Calculated properties

We ran r²SCAN+rVV10 on Al3 In1 Se4 (space group R3m) and found that its ΔEf is -0.8 eV atom⁻¹. When Ba1 Ni1 S2 (space group P4/nmm) is calculated with r²SCAN+rVV10, the density is 4.93 g/cm^3, the cohesive energy is 4.78 eV atom⁻¹ and the total DOS at the Fermi energy is 0.26 per eV per atom. In the lab, it shows a density of 4.94 g/cm³ (tetragonal, single crystal, directly measured density). When alpha-HfNI is calculated with r²SCAN with spin-orbit coupling, the r2SCAN spin splitting at the valence band maximum is 0.000 meV, the αR (VBM, r2SCAN) is 0.00 eV Å, the r²SCAN spin-splitting energy ΔE at the CBM is 0.000 meV, the r2SCAN Rashba coefficient αR at the CBM is 0.00 eV Å and the valley splitting at the valence band maximum (r2SCAN) is 0.000 meV. When Li6CaCu (space group P4/mmm) is calculated with r²SCAN, the ΔEf is 0.1 eV atom⁻¹. When Al5 Ni2 Sc1 (space group I4/mmm) is calculated with r²SCAN, the atomic volume is 14 Å^3/atom. When schafarzikite-type MgSb2O4 is calculated with HSE06, the calculated direct gap Eg^dir is 3.34 eV. We ran HSE06 on TlIF (space group C2/m) and found that its calculated direct gap Eg^dir is 3.15 eV. When N1 Nb1 S1 (space group Pmmn) is calculated with r²SCAN+D4, the atomic volume is 17 Å^3/atom. We ran r²SCAN on Au1 Sn1 Th1 (space group Imm2) and found that its atomic volume is 25 Å^3/atom. We ran r²SCAN on Mg1 Ni1 Sn1 (space group F-43m) and found that its solar absorption efficiency of a flat surface is 31 %, its plasmonic quality factor −ε1/ε2 at 633 nm is 0.77, its reflectivity at 633 nm is 61 %, its visible light transmittance of a film 10 nm thick is 44 %, its 633 nm reflectivity contrast between light polarizations is 0 points and its avg. imaginary dielectric constant from band-to-band transitions (800–2500 nm) is 17.3. We ran r²SCAN on O5 Rb4 U1 (space group I4) and found that its total magnetic moment per atom is 0.0 μB per atom. When Cs2 Ge1 Te3 (space group C2/m) is calculated with r²SCAN+rVV10, the density is 4.53 g/cm^3 and the cohesive energy is 2.99 eV atom⁻¹. We ran r²SCAN on BaCaP2 (space group R-3m) and found that its ΔEf is -0.8 eV atom⁻¹. When RbSbS2 (space group P-1) is calculated with r²SCAN, the density is 3.69 g/cm^3, the formation energy with respect to competing phases is -31 meV atom⁻¹ and the cohesive energy is 3.16 eV atom⁻¹. We ran PBE on LiPd2Ga2 (space group P-3m1) and found that its ΔEf is -0.6 eV atom⁻¹. When Nb3 Ru1 (space group Fm-3m) is calculated with r²SCAN, the minimum over directions of the r2SCAN phonon-limited resistivity ρ at 300 K is 9.83 μΩ·cm, the maximum-to-minimum directional resistivity ratio from the r²SCAN functional is 1, the electron-phonon resistivity at 77 K in the Ziman approximation is 1.15 μΩ·cm, the temperature coefficient of the phonon-limited resistivity at 300 K in r2SCAN is 0.38 % per K, the r2SCAN Drude scattering time τ at 300 K is 14.2 fs and the plasma energy ħω_p (r2SCAN) is 5.93 eV. We ran r²SCAN on Zn(BH4)2 (space group I4122) and found that its total magnetic moment per atom is 0.0 μB per atom. When Ag3GaBr2Cl4 (space group P31m) is calculated with HSE06, the calculated bandgap energy is 3.3 eV. We ran r²SCAN+rVV10 on calcite-type InBO3 (space group R-3c) and found that its atomic volume is 10 Å^3/atom. Measurements on it find a volume of 10.36 Å³/atom (296 K, diffraction). When Ca1 Na1 O10 P1 Si1 Ti2 (space group C2) is calculated with r²SCAN, the total magnetic moment per atom is 0.0 μB per atom. We ran r²SCAN on high-temperature clinoenstatite (MgSiO3) and found that its ΔEf is -3.1 eV atom⁻¹. As measured, MgSiO3 (enstatite, Pbca) has a formation enthalpy of -1550 kJ/mol (298 K). When Li3NbOCl5 (space group Cmmm) is calculated with r²SCAN+rVV10, the density is 2.77 g/cm^3, the formation energy with respect to competing phases is 41 meV atom⁻¹ and the cohesive energy is 4.19 eV atom⁻¹. When La4GeBr5 (space group C2/m) (wavelength: 633, thickness: 10) is calculated with r²SCAN+rVV10, the lowest plasma energy ħω_p over all polarisations is 0.91 eV, the reflectivity at 633 nm is 18 %, the plasmonic quality factor −ε1/ε2 at 633 nm is 0.00, the lightness in CIE L*a*b* colour space is 50, the colour coordinate a* is -2 and the CIELAB b* is -2. We ran r²SCAN+rVV10 on scheelite CeGeO4 and found that its total magnetic moment per atom is 0.0 μB per atom.